First-principles data

At the GGA-PBEsol level, tetragonal W2C in I4/mcm shows a volume of 12 Å^3/atom.
According to optB88-vdW, orthorhombic Ta3W2Ti in Cmm2 has a volume of 17 Å^3/atom.
According to GGA-PBEsol, trigonal Al3PSb2 in P3m1 has a volume of 26 Å^3/atom.
At the r²SCAN level, rhombohedral ScAlN2 in R3m ((11-20) plane strained biaxially by -1%) shows a volume of 12 Å^3/atom.
According to r²SCAN, kesterite Cu2ZnSiTe4 has a volume of 27 Å^3/atom.
At the DFT-LDA level, tetragonal TiSiO4 in I-4 ((001) plane strained biaxially by +1.5%) shows a volume of 20 Å^3/atom.
At the SevenNet-l3i5 (machine-learned potential) level, BaSrW2O8 in I-4 shows a volume of 17 Å^3/atom.
At the vdW-DF2 level, orthorhombic CrIrTe in Cmcm shows a volume of 23 Å^3/atom.
At the TPSS level, hexagonal Ru2Cu in P6_3/mmc shows a volume of 13 Å^3/atom.
According to GGA-PBEsol, tetragonal Sr2Ca2Bi2S in I4/mmm has a volume of 33 Å^3/atom.
At the r²SCAN level, hexagonal BiTeF in P6_3mc ((0001) plane strained biaxially by +2%) shows a volume of 28 Å^3/atom.
At the PET-OMat-S (machine-learned potential) level, Zr3Si3N8 in R-3m shows a volume of 11 Å^3/atom.
According to r²SCAN, orthorhombic AlBN2 in Pmn2_1 has a volume of 8 Å^3/atom.
At the r²SCAN level, tetragonal NaGaTe2 in I4/mcm shows a volume of 29 Å^3/atom.
According to GGA-PBEsol, tetragonal ScPt2Ga in I4/mmm has a volume of 16 Å^3/atom.
As measured, ZrPdSn (F-43m) has a volume of 21.05 Å³/atom (diffraction). According to LAK, ZrPdSn in F-43m has a volume of 22 Å^3/atom.
According to GGA-PBEsol, Ga3PAs2 in Pmm2 has a volume of 22 Å^3/atom.
At the r²SCAN+rVV10 level, tetragonal Ba2LaTaO6 in I4/m shows a volume of 16 Å^3/atom.
In experiments on MgAg3 (Pm-3m), the volume is 17.34 Å³/atom (diffraction). According to r²SCAN, tetragonal MgAg3 in I4/mmm has a volume of 17 Å^3/atom.
According to DFT-LDA, orthorhombic Mg2ZrO4 in Imma has a volume of 11 Å^3/atom.
According to r²SCAN, tetragonal Cs3AuCl2 in I4/mmm has a volume of 45 Å^3/atom.
At the GGA-PBEsol level, tetragonal RbSr2Ca3 in P4/mmm shows a volume of 50 Å^3/atom.
At the LAK level, orthorhombic Mg4Te2SSe in Pmm2 shows a volume of 29 Å^3/atom.
At the HSE03 level, NbVAu2 in P4/mmm (-1.5% biaxial strain in the (110) plane) shows a volume of 16 Å^3/atom.